With MACE-MPA-0 (machine-learned potential), we obtain for VZrSiGe in Pmm2, no. 25 (-1.2% biaxial strain parallel to (001)) (remark: doubtful: it relaxed to a cell whose proportions differ from the given one's by over 8%) a V/N of 17 Å^3/atom. With PET-OMAD-S+D3(BJ) (machine-learned potential), we obtain for ZrSSe in P3m1, no. 156 a V/N of 22 Å^3/atom. With rVV10, we obtain for GeSb2S4 in R-3m, no. 166 (-1% biaxial strain parallel to (0001)) a V/N of 23 Å^3/atom. Calculations on alpha-quartz silica (+1.2% biaxial strain parallel to (0001)) with PBEsol yield a V/N of 13 Å^3/atom. In experiments on unstrained SiO2 (P3121), the volume is 12.62 Å³/atom (diffraction).